DFT results

r²SCAN gives HfO(ClO2)2 in C222 an E_f of -1.1 eV atom⁻¹.
r²SCAN+rVV10 gives Na2TlNb3O9 in P3c1 an E_f of -2.6 eV atom⁻¹.
r²SCAN gives Ca4MgTi2N6 in C2/m an E_f of -1.3 eV atom⁻¹.
r²SCAN+rVV10 predicts that InGa3AsP3 in Cm has an E_f of -0.4 eV atom⁻¹.
r²SCAN predicts that YPd2Be3 in P6/mmm has an E_f of -0.5 eV atom⁻¹.
r²SCAN predicts that Li4TaAs3 in Ibca has an E_f of -0.7 eV atom⁻¹.
r²SCAN+rVV10 predicts that TlOBr in C2/m has an E_f of -0.7 eV atom⁻¹.
r²SCAN predicts that RbNa(IO3)2 in Pc has an E_f of -0.9 eV atom⁻¹.
r²SCAN+rVV10 gives YTe5 in P4/nmm an E_f of -0.7 eV atom⁻¹.
r²SCAN predicts that LaRh5Pd2Ga9 in I4mm has an E_f of -0.7 eV atom⁻¹.
r²SCAN+rVV10 predicts that DySCl in Pmmn has an E_f of -2.5 eV atom⁻¹.
r²SCAN+rVV10 gives SrGaH5 in Pnma an E_f of -0.3 eV atom⁻¹.
r²SCAN predicts that Ca5Ga2N4 in Cmce has an E_f of -0.9 eV atom⁻¹.
r²SCAN+rVV10 gives ZrGa2 in Cmmm an E_f of -0.6 eV atom⁻¹.
r²SCAN+rVV10 gives Cs3VSe4 in I-43m an E_f of -1.2 eV atom⁻¹.
r²SCAN+U gives LiNi2FeO6 in R3 an E_f of -1.2 eV atom⁻¹.
r²SCAN gives IrBeSi in F-43m an E_f of -0.4 eV atom⁻¹.
r²SCAN+rVV10 predicts that LiSrLaCl6 in P3 has an E_f of -2.7 eV atom⁻¹.
r²SCAN+rVV10 gives HfGeTe4 in C2/m an E_f of -0.5 eV atom⁻¹.
r²SCAN gives spinel ZnAl2Se4 an E_f of -0.9 eV atom⁻¹.
r²SCAN gives MgAu2P4 in I41/a an E_f of -0.2 eV atom⁻¹.
r²SCAN gives Pd5InGe in P4/nmm an E_f of -0.5 eV atom⁻¹.
r²SCAN+rVV10 predicts that CaNb2O6 in C2/m has an E_f of -3.1 eV atom⁻¹. When CaNb2O6 (Pbcn) is measured, the formation enthalpy is -2664 kJ/mol (powder, 298.15 K).
r²SCAN+rVV10 predicts that CuHgTeI in R3m has an E_f of -0.1 eV atom⁻¹.
r²SCAN predicts that NaPbP in P63/mmc has an E_f of -0.1 eV atom⁻¹.
r²SCAN+rVV10 predicts that Sb2SiS2F6 in C2 has an E_f of -2.2 eV atom⁻¹.
r²SCAN predicts that ZrTiGe in P4/nmm has an E_f of -0.8 eV atom⁻¹.
r²SCAN+rVV10 gives RbTl2BS3 in P21 an E_f of -0.8 eV atom⁻¹.
r²SCAN gives La3HoO4Te2 in P4mm an E_f of -3.3 eV atom⁻¹.
HSE gives LiAgS in F-43m an E_f of -0.8 eV atom⁻¹.
r²SCAN+rVV10 gives delafossite AgTaN2 in R-3m an E_f of -0.7 eV atom⁻¹.
B3LYP predicts that KOCN in R3m has an E_f of -1.1 eV atom⁻¹.